Simulation summary

Crystal, Symmetry, Case, Method, Remark, Electron affinity [eV], measured
alpha-GeSe, Pnma, "sheet, 4 layers", r2SCAN, -, 3.71, GeSe (Pnma): electron affinity = 4.27 eV (ionisation energy less the band gap)
Mg3SSe2, #119, "(1 0 0)-oriented surface, 8.3 Å slab", HSE06@PBE, -, 3.10, -
Al2GaPAs2, #156, "(11-20)-oriented surface, 4.0 Å slab", PBE, -, 3.71, -
InSbSe3, #160, "two-dimensional crystal, 2 layers thick", LDA, doubtful, 5.47, -
InBP2, -, "thin film exposing the (11-20) face, approximately 7 Å thick, indexed in the unit cell of the ordered structure", r2SCAN, -, 4.21, -
Al5P4As, #44, "(1 0 0)-oriented surface, 3.9 Å slab", PBEsol, -, 3.83, -
SnGeSSe, -, two-dimensional crystal, HSE06, "doubtful: the step to a band edge, which was taken from another method's bands, may not hold here", 3.11, -
InYN2, #141, "(0 0 1)-oriented surface, 11.6 Å slab", HSE06, "doubtful: the step to a band edge, which was taken from another method's bands, may not hold here", 3.44, -